| crystal | space group | case | functional | result | expt. |
|---|---|---|---|---|---|
| RbKFe₄O₈ | R3 | - | DFT-r2SCAN | volume 15.0 Å³ per atom | - |
| Hg₃FeF₆ | R3̄ | - | r2SCAN+U | net magnetic moment 0.00 μB per atom | - |
| L12 FePd3 | Pm-3m | - | DFT-r2SCAN | volume 14.4 Å³ per atom | - |
| KCuPtSe3 | Cmcm | - | DFT-PBE | net magnetic moment 0.00 μB per atom | - |
| La₂CuMnO₆ | I4/m | - | DFT-r2SCAN | net magnetic moment 0.00 μB per atom | - |
| iron(II) perrhenate (FeRe₂O₈) | P3̄m1 | - | DFT-r2SCAN | formation energy -1.71 eV per atom | - |
| CaNi₄Cu | P6̄m2 | - | DFT-r2SCAN | largest atomic moment 0.57 μB; magnetisation 0.26 T; size of the spin polarisation at Fermi level 59 %; lead of parallel spins over the best other order 29 meV per magnetic atom | - |
| K₂NaGaP₂ | Ibam | - | r2SCAN+rVV10 | shear modulus 18 GPa; Young's modulus 44 GPa | - |
| TlAg2AuS2 | P-31m | - | DFT-HSE06 | net magnetic moment 0.00 μB per atom | - |
| Ni₅Ga₄ | P3̄1m | - | DFT-r2SCAN | net magnetic moment 0.00 μB per atom | - |
| KCo₂F₆ | Cm | - | r2SCAN+U fit to orders, Monte Carlo | Néel temperature by the fit to orders 266 K | - |
| Li₃TaS₄ | I4̄2m | - | r2SCAN+rVV10 | formation energy -1.34 eV per atom | - |
| CsBiS2 | R-3m | - | DFT-PBE | volume 31.3 Å³ per atom | - |
| Na2CuNiF6 | P21/c | - | r2SCAN+U | volume 11.4 Å³ per atom | - |
| EuMgF4 | Cmcm | - | DFT-r2SCAN | density 5.42 g/cm³; energy above competing phases 62 meV/atom; cohesive energy 5.14 eV/atom | density 5.21 g/cm³ (X-ray density, X-ray powder diffraction) |
| K₂LiScF₆ | P4/mmm | - | r2SCAN0 | computed least direct gap 8.58 eV; density 3.01 g/cm³; energy above competing phases 61 meV/atom | - |
| Sc₄C₃ | I4̄3d | - | r2SCAN+rVV10 | formation energy -0.67 eV per atom | - |
| CsLiS | P2₁3 | start: r²SCAN | G0W0@r2SCAN | least direct gap by G0W0 from r2SCAN 5.01 eV; excess of the least direct gap over the band gap by G0W0 from r2SCAN 0.07 eV | - |
| Pd₂F₅ | C2 | - | DFT-r2SCAN | net magnetic moment 0.00 μB per atom | - |
| Cs₃Pd₆S₈ | Amm2 | - | DFT-r2SCAN | formation energy -0.75 eV per atom | - |
| H₃₀Si₁₄C₆O₂₅ | P6̄ | - | r2SCAN+rVV10 | computed least direct gap 6.88 eV | - |
| Sc₂Fe₃Al | P6₃/mmc | - | DFT-r2SCAN | density 5.15 g/cm³; energy above competing phases 9 meV/atom; cohesive energy 4.53 eV/atom; states at Fermi level 0.67 per eV per atom | - |
| Li₅Mn₂CoP₂H₆ | C2/m | - | DFT-r2SCAN | volume 10.6 Å³ per atom | - |
| Si₂O₃Cl₂ | P321 | - | optB86b-vdW | density 1.81 g/cm³; energy above competing phases 40 meV/atom | - |
| Ra₃SrTh₂O₈ | Cm | - | DFT-r2SCAN | volume 20.3 Å³ per atom | - |
| cesium pentafluoroaluminate (Cs₂AlF₅) | P4/mmm | - | DFT-PBE | volume 21.9 Å³ per atom | Cs2AlF5 (Pmn21): volume 19.29 Å³/atom (295 K, diffraction) |
| skutterudite LaOs₄As₁₂ | - | - | DFT-r2SCAN | volume 18.6 Å³ per atom | - |
| Sr₃Co₂IrO₉ | Cm | - | r2SCAN+U | volume 12.1 Å³ per atom | - |
| cubic yttrium hydride oxide | F4̄3m | - | DFT-PBE | volume 12.4 Å³ per atom | - |
| Mn₂WF₇ | C2/m | - | r2SCAN+U | formation energy -2.71 eV per atom | - |
| Nd₂Cu₂O₅ | Pbam | - | r2SCAN linear response, Monte Carlo | Néel temperature by linear response 249 K | - |
| cerussite (lead carbonate) | - | - | r2SCAN+rVV10 | computed least direct gap 3.71 eV | band gap 4.4 eV |